Simulation summary

tungsten dioxydichloride (No. 9)
functional: HSE06 hybrid DFT
calculated lowest direct bandgap: 3.25 eV
measured: band gap = 2.8 eV (UV-vis diffuse reflectance)

Li2BiO2(OH) (No. 6)
functional: HSE06 hybrid DFT
calculated lowest direct bandgap: 2.23 eV

orthorhombic tin(II) fluoride
functional: HSE06 hybrid DFT
calculated lowest direct bandgap: 4.87 eV

CsBr4Cl (No. 11)
functional: HSE06 hybrid DFT
calculated lowest direct bandgap: 3.28 eV

CaSnN2 (No. 166)
functional: HSE06 hybrid DFT
calculated lowest direct bandgap: 2.83 eV
measured: band gap = 2.3 eV (UV-vis diffuse reflectance)

Sr5(AsO4)3Cl apatite
functional: HSE06 hybrid DFT
calculated lowest direct bandgap: 6.05 eV

KSr2TaO5 (No. 71)
functional: HSE06 hybrid DFT
calculated lowest direct bandgap: 4.99 eV

SrLaCuS3 (No. 62)
functional: HSE06 hybrid DFT
calculated lowest direct bandgap: 2.03 eV
mass per unit volume: 4.77 g/cc
decomposition energy (negative if stable): -23 meV/atom
measured: SrLaCuS3 (alloy, Pnma): band gap = 1.86 eV (diffuse reflectance)

RbCON (No. 167)
functional: r2SCAN meta-GGA
calculated lowest direct bandgap: 5.20 eV

Cs2LiLuCl6 (No. 225)
functional: HSE06 hybrid DFT
calculated lowest direct bandgap: 6.77 eV
mass per unit volume: 3.80 g/cc
decomposition energy (negative if stable): -3 meV/atom

silicon dioxide (No. 140)
functional: HSE06 hybrid DFT
calculated lowest direct bandgap: 7.41 eV
measured: SiO2 (P42/mnm): optical gap = 8.75 eV (single crystal, 290 K, optical absorption threshold)

ZnGaSiAs3 (Cm)
functional: HSE06 hybrid DFT
calculated lowest direct bandgap: 1.12 eV

NHF6 (No. 119)
functional: HSE06 hybrid DFT
calculated lowest direct bandgap: 5.69 eV

AgCuGa2Se4 (No. 82)
functional: HSE06 hybrid DFT
calculated lowest direct bandgap: 1.31 eV

NaAlS2 (I-42d)
functional: HSE06 hybrid DFT
calculated lowest direct bandgap: 4.78 eV

InCrS3 (No. 161)
functional: r²SCAN+rVV10
calculated lowest direct bandgap: 1.25 eV

cesium oxotetrafluorovanadate(V) (No. 14)
functional: HSE06 hybrid DFT
calculated lowest direct bandgap: 5.43 eV

CsInSe2 (No. 140)
functional: HSE06 hybrid DFT
calculated lowest direct bandgap: 2.70 eV

zinc cyanamide (No. 15)
functional: r2SCAN meta-GGA
calculated lowest direct bandgap: 3.35 eV

CaCd2Br6 (No. 162)
functional: HSE06 hybrid DFT
calculated lowest direct bandgap: 4.33 eV

BaCaAs2O7 (P21/c)
functional: HSE06 hybrid DFT
calculated lowest direct bandgap: 5.82 eV

BiRhSe (P213)
functional: HSE06 hybrid DFT
calculated lowest direct bandgap: 1.04 eV

Tl2HfSnSe4 (No. 15)
functional: r²SCAN+rVV10
calculated lowest direct bandgap: 1.61 eV

Ge2ICl3 (No. 8)
functional: HSE06 hybrid DFT
calculated lowest direct bandgap: 1.68 eV